According to PET-OMat-S (machine-learned potential), TiCuAl2 (Imm2) has a bulk modulus K of 103 GPa.
At the DFT-LDA level, a two-dimensional crystal of HfSSe (C2/m) (layer number N = 1) shows an electron band mass of 0.29 m_e.
At the GGA-PBE level, I at the Te position (site 3 of 3) in Zn₄SeTe₃ (R3m) (on 1 of 12 sublattice sites) shows a unit cell dimension a of 4.328 Å, a lattice parameter c of 42.34 Å, a ⟨d⟩ from the doped site to its 4 NNs of 2.897 Å and a change in cell volume per atom of 2.083 %.
According to optB88-vdW, a neutral Si vacancy (site 4 of 8) in Si8C7Ge (Pm) (32-atom cell) has a mean density of states in a window of roughly ±0.4 eV centred on E_F of 0.131 states/eV per atom.
According to r²SCAN, Ta₃NbC₄ (Cmmm) has a unit cell dimension a of 6.323 Å, a unit cell dimension b of 8.923 Å and a lattice parameter c of 3.160 Å.
At the HSEsol level, the (110) face of BN (F4̄3m) (3.8 Å thick layer) shows a calculated E_g^dir of 1.968 eV. Measurements on BN (hexagonal (layered), P63/mmc) find a smallest direct gap of 6.42 eV (film, 300 K, photocurrent excitation spectroscopy).
At the GGA-PBEsol level, the (112̄0) face of SnGe₂ (P3m1) (4.2-Å-thick slab passivated with hydrogen) shows an ionization potential of 4.89 eV.
At the AM05 level, the (112̄0) face of Ba₂N (R3̄m) (7.9 Å thick layer) shows an electron work function of 0.25 eV.
According to GGA-PBEsol, the (010) face of AuAlS₃ (Cc) (11.3 Å thick layer) has a surface energy of 0.48 J/m2.
According to WC, a film, in (101̄0) orientation, of ZnO (≈11 Å thick, Zn → Cu substitution at the outermost Zn sites) has a net magnetic moment μ of 0.00 Bohr magnetons per atom.
At the GGA-PBE level, Mn₂NiZn (P4/mmm) shows a net magnetic moment μ of 1.89 Bohr magnetons per atom.
At the GGA-PBE level, the (110) surface of TiSiGe (F222) (6.3 Å film) shows a mean density of states in a window of roughly ±0.2 eV centred on E_F of 0.495 states/eV per atom.
According to HSE06@PBE, a neutral O interstitial in HfO2 (Pbca) (24-atom cell) has a calculated widest DOS gap near the Fermi level E_F of 6.144 eV and a calculated energy gap between occupied and unoccupied states of 6.144 eV. Measurements on undoped HfO2 (phase not stated) find a band gap of 5.8 eV.
At the GGA-PBE level, the (001) surface of Mg2Zn (C2/c) (10.0 Å film) shows a surface energy of 0.56 J/m2.
According to PBE+D3(BJ), a neutral vacant Al site (next to 1 Al and 3 S) in Al₂SeS (P6̄m2) (32 atoms per supercell, pure elements as reference) has a defect formation energy of 2.99 eV.
At the GGA-PBEsol level, AlSb shows an average volume per atom of 29.3 Å^3/atom. Measurements on it find a volume of 28.86 Å³/atom (diffraction).